Simulation summary

crystal  space group  system  functional  remark  result  experiment
CdHgZnTe3  Cm  -  Stillinger-Weber (force field)  -  polycrystalline shear modulus in the Voigt-Reuss-Hill approximation 17.82 GPa; E_VRH 47.30 GPa; VRH Poisson's ratio 0.327; longitudinal sound speed in the polycrystalline material 3.239 km/s; speed of sound (shear waves, polycrystal) 1.643 km/s; θ_D from the mean sound velocity 172.9 K  -
trigonal Re1 S4 Se4 W3  P3m1, No. 156  -2% biaxial strain in the (0001) plane  r2SCAN+D3(BJ)  -  density of states N(E) averaged over approximately E_F ± 0.4 eV 0.211 states/eV per atom; strain energy per atom 9.862 meV per atom; ⟨σ_∥⟩ (tension positive) -4.360 GPa  -
Zr2CSi  Pmc21  -  PET-OMAD-S (machine-learned potential)  without LO-TO splitting  maximum zone-center phonon frequency (no LO-TO splitting) 456 1/cm  -
α-GeSe  Pnma, No. 62  -  GW (G₀W₀@PBEsol)  -  calculated smallest valence-to-conduction band gap at the same k-point 1.181 eV  smallest direct gap 1.15 eV (single crystal, room-temperature absorption)